DFT results

At the HSE level, TiO2 in P4_2/mnm (at the lattice parameters of SnO2) shows a calculated band gap of 2.86 eV. As measured, unstrained TiO2 (phase not stated) has a band gap of 3.0 eV (298 K).
According to HSE06@PBE, beta-Si3N4 (shear strain of +1.5% between the [11-20] and [1-100] directions) has a calculated band gap of 5.78 eV. When unstrained Si3N4 (amorphous) is measured, the band gap is 5.0 eV (stoichiometric).
At the LDA level, MnAl in Pm-3m (at the lattice parameters of MnPt) shows a calculated band gap of 0.00 eV.
According to HSE06@PBE, CaCl2-type PtO2 (+2.4% isotropic strain within the (001) plane) has a calculated band gap of 1.51 eV. As measured, PtO2 (P-3m1) has a band gap of 1.8 eV (nanostructure, quoted from Jin et al.).